DFT results

According to HSE06, Y4S3O4 in No. 38 (pressurized to 1.5 GPa) has a distance from Y to its farthest first-shell neighbor of 2.286 Å and a (V − V0)/V0 of -1.441 %.
According to vdW-DF, Nb2VSe4Te2 in P3m1 (remark: doubtful: it includes the strain energy of another functional's geometry) has a ΔEf of -0.6 eV/atom.
According to LDA, AgRbC2 in No. 123 has a modulus of rigidity (Hill average) of 16.03 GPa, a modulus of elasticity (Hill average) of 41.80 GPa, a C11 of 30.01 GPa, a C12 of 19.26 GPa and a C13 of 1.77 GPa.
According to PBEsol, NbZn2 in I4/mmm has an isotropic aggregate VS of 2.853 km s⁻¹ and a Debye temperature from elastic constants of 385.4 K.
According to MACE-MPA-0+D3(BJ) (machine-learned potential), Zn5Hg2Te7 in No. 119 has a cell volume per atom of 30 Å^3/atom.
At the r2SCAN level, PbCuHf in No. 62 (-2% (100) biaxial strain) shows a distance from Hf to its farthest first-shell neighbor of 3.314 Å and an out-of-plane strain ε⊥ for the (100) orientation of 1.979 %.
At the BEEF-vdW level, InScMgSiO6 in No. 146 shows an electron effective mass m* of 0.42 m₀.
At the r2SCAN+rVV10 level, HNiTe2 in Pmn21 (remark: doubtful: two programs disagree under rev-vdW-DF2) shows a lattice parameter b of 8.130 Å.
According to r2SCAN, TaCu8 in I4/mmm has a N(E) within ~0.2 eV of EF of 0.548 states/eV per atom.
At the r2SCAN level, Cr3Hf2Ta3C8 in P2/m shows a N(E) within ~0.4 eV of EF of 0.310 states/eV per atom, a spin polarisation near the Fermi level of 37.12 % and a highest spin magnetic moment among all atomic sites of 2.399 μB.
According to PBEsol, NaBaAs in P-62m (remark: without LO-TO splitting) has a highest-frequency Γ mode without LO–TO splitting of 188 cm-1.
According to PET-OMat-S+D3(BJ) (machine-learned potential), orthorhombic calcium chloride in No. 58 has a cell volume per atom of 27 Å^3/atom. As measured, it has a volume of 28.09 Å³/atom (diffraction).
At the r2SCAN level, Zr3Rh2PdAlIn2 in Amm2 (+2% biaxial strain in the (001) plane) shows a N(E) within ~0.2 eV of EF of 0.509 states/eV per atom, a strain energy per atom of 8.953 meV atom⁻¹ and an avg. in-plane stress (+ = tension) of 3.753 GPa.
According to HSE06, Mn3LaO4 in No. 223 has a ΔEf of -2.0 eV/atom.
At the HSE06 level, RuSr3O6 in No. 12 shows a net spin moment of 0.2 μ_B/atom.
At the PBEsol level, CrNb3Zr2N6 in No. 156 (FM) shows a ΔEf of -1.3 eV/atom.